First-principles data

Task: estimate the GGA-PBEsol result for SnPt (space group P213, no. 198).
Answer: volume per atom 19 Å³ per atom
In the lab, SnPt (P63/mmc) shows a volume of 19.78 Å³/atom (diffraction).

Task: estimate the GGA-PBEsol result for SiC2N4 (space group Pn-3m, no. 224).
Answer: volume per atom 21 Å³ per atom

Q: What does rVV10 give for VMgI4 (space group R-3m, no. 166) (+3.6% strain applied along the [11-20] axis)?
A: The volume per atom is 34 Å³ per atom.

Q: What does r2SCAN meta-GGA give for MgSr2NSb (space group P4/mmm, no. 123)?
A: The volume per atom is 24 Å³ per atom.

Task: estimate the HSE06 hybrid DFT result for InGa2AlN2P2 (space group Pm).
Answer: volume per atom 16 Å³ per atom

Task: estimate the GGA-PBEsol result for InHgCsF6 (space group P312, no. 149).
Answer: volume per atom 21 Å³ per atom

Q: What does PET-OMAD-S (machine-learned potential) give for Sn2Sc6N (space group Fm-3m, no. 225)?
A: The volume per atom is 19 Å³ per atom.

Q: What does HSE06 hybrid DFT give for PbSrP (space group P4/nmm, no. 129) (at 1.5 GPa)?
A: The volume per atom is 29 Å³ per atom.

Task: estimate the PET-OMat-S (machine-learned potential) result for La2Mg (space group I4/mmm, no. 139).
Answer: volume per atom 33 Å³ per atom

Q: What does r²SCAN+D3(BJ) give for potassium silicide (KSi) (space group P3m1, no. 156)?
A: The volume per atom is 33 Å³ per atom.
In experiments on KSi (P-43n), the volume is 31.40 Å³/atom (293 K, diffraction).

Task: estimate the MACE-MPA-0+D3(BJ) (machine-learned potential) result for Ga2Pb2O5 (space group Ima2, no. 46).
Answer: volume per atom 14 Å³ per atom

Q: What does AM05 give for AlNaRbCsH6 (space group F-43m, no. 216) ((001) biaxial strain, ε = -1%)?
A: The volume per atom is 15 Å³ per atom.

Q: What does r2SCAN meta-GGA give for Ti2Ge (space group P-62m, no. 189)?
A: The volume per atom is 16 Å³ per atom.

Task: estimate the GGA-PBEsol result for AlCu2Ba (space group R-3m, no. 166) (+1.5% strain applied along the [0001] axis).
Answer: volume per atom 22 Å³ per atom

Q: What does GFN1-xTB (tight binding) give for ordered W0.5Mo0.5S1.5Se0.5 (space group P3m1, no. 156) (remark: doubtful: it relaxed to a cell whose proportions differ from the given one's by over 8%)?
A: The volume per atom is 18 Å³ per atom.

Task: estimate the AM05 result for Co2Sn3 (space group P-3m1).
Answer: volume per atom 17 Å³ per atom